chalcopyrite CuBSe₂ by HSE -> lattice parameter a 5.322 Å, c 9.579 Å, D_calc 5.687 g/cm3, nearest-neighbor distance averaged over all atoms 2.160 Å, smallest first-neighbour distance of boron 2.078 Å, distance from boron to the furthest atom in its first coordination sphere 2.078 Å
HfSnPtTe₆ (P3m1) by DFT-LDA -> N(E) within ~0.2 eV of EF 0.367 states/eV per atom
LaBiAl₂O₆ (P3̄m1), constrained to the LaYAl₂O₆ lattice by GGA-PBEsol -> strong-absorption onset (α = 10 μm⁻¹) 3.873 eV, reflectivity R(λ = 589 nm) 15.85 %, index of refraction at 589 nm 2.323, extinction coefficient at 589 nm 0.000, index of refraction at 193 nm 2.146, extinction coefficient at 193 nm 1.063
AuAg₂Sn₂ (Pmma) by TM -> N(E) within ~0.2 eV of EF 0.331 states/eV per atom
matlockite-type BiOBr, -1.5% (001) biaxial strain by mTASK -> strong-absorption onset (α = 10 μm⁻¹) 4.960 eV, reflectivity R(λ = 589 nm) 14.89 %, index of refraction at 589 nm 2.256, extinction coefficient at 589 nm 0.000, index of refraction at 193 nm 3.022, extinction coefficient at 193 nm 1.675 [experimental value: BiOBr (layered BiOBr, P4/nmm): refractive index = 2.2 (nanostructure, at 1550 nm, in the basal plane, spectral ellipsometry)]
Cu4Ni2SiGeO10 (Cm), +2.25% uniaxial strain along [001] by GGA-PBEsol (remark: doubtful) -> strain energy Es 3.145 meV atom⁻¹, uniaxial stress σ (positive in tension) 3.836 GPa
C₅H₈F₄N₂O (C2/c), P = 2 GPa by r²SCAN+D3(BJ) (remark: without LO-TO splitting) -> highest optical phonon frequency at Γ 3145 cm⁻¹
Sr₂LaWO₆ (C2/m), -0.5% (001) biaxial strain by CHGNet 0.3.0 (machine-learned potential) -> strain energy Es 0.254 meV atom⁻¹, mean in-plane normal stress in the tension-positive convention -0.520 GPa
HfTaFe₄ (P3̄m1) by DFT-LDA -> N(E) within ~0.4 eV of EF 1.334 states/eV per atom, spin polarization near the Fermi level -9.34 %, max. atomic spin moment ms 1.417 μB
FeNiF6 (R-3) by r²SCAN -> formation energy -2.24 eV/atom
SiGe₇ (P4̄m2), P = 3 GPa by r²SCAN -> harmonic mean of the directional hole effective masses 0.104 mₑ
Co₂NiPt₃ (P3m1) by MACE-MPA-0 (machine-learned potential) -> C44 38.06 GPa, Hill-averaged Poisson ratio 0.363, aggregate compressional wave velocity VP 4.522 km/s, vt (polycrystal) 2.099 km/s, θD^el 293.8 K
CoPt₃ (Pm3̄m), uniaxial strain ∥ [001]: +0.5% by LDA+SOC -> net magnetization 0.64 μ_B/atom [experimental value: unstrained Co0.25Pt0.75 (Pm-3m): saturation moment per atom = 0.61 μB]
CdSnO₃ (R3̄), R3̄ ordering, 62% unlike pairs by GGA-PBEsol -> mean atomic volume 13.0 A^3/atom
Ni₅LiP (P4/mmm), uniaxially strained by +4.5% along [110], zero transverse strain by r²SCAN -> nearest-neighbor distance averaged over all atoms 2.308 Å, smallest first-neighbour distance of nickel 2.231 Å, distance from nickel to the furthest atom in its first coordination sphere 2.613 Å
V₃S₂Te₄ (P3m1), AFM, alternating (112̄0) planes by HSE -> calculated energy gap 0.00 eV
LuZnGe (P6₃/mmc) by HSE (remark: doubtful: it relaxed to a cell whose proportions differ from the given one's by over 8%) -> bulk elastic modulus 83 GPa
Ba2CaRuSe6 (I4/m) by DFT-LDA -> net magnetization 0.04 μ_B/atom
Ti₂Au₂AlTl (P4̄m2) by PBEsol+DMFT -> maximum long-time d-shell magnetic moment in the paramagnetic phase 0.003 μB, largest equal-time local magnetic moment of any d shell 1.671 μB
TaPd₂Al (P6₃/mmc) by AM05 -> N(E) within ~0.2 eV of EF 0.618 states/eV per atom
SrNa₂SiTe₄ (I222) by PET-MAD-S 1.6 (machine-learned potential) -> mean atomic volume 33.6 A^3/atom
Nb8Ag (I4/mmm) by GFN1-xTB (tight binding) -> C44 48.92 GPa, Hill-averaged Poisson ratio 0.364, aggregate compressional wave velocity VP 4.227 km/s, vt (polycrystal) 1.953 km/s, θD^el 249.7 K
NbMoC2 (P-6) by GGA-PBEsol -> formation energy -0.21 eV/atom
CoCuNi4Al8 (P2/m) by MACE-MPA-0 (machine-learned potential) -> mean atomic volume 13.3 A^3/atom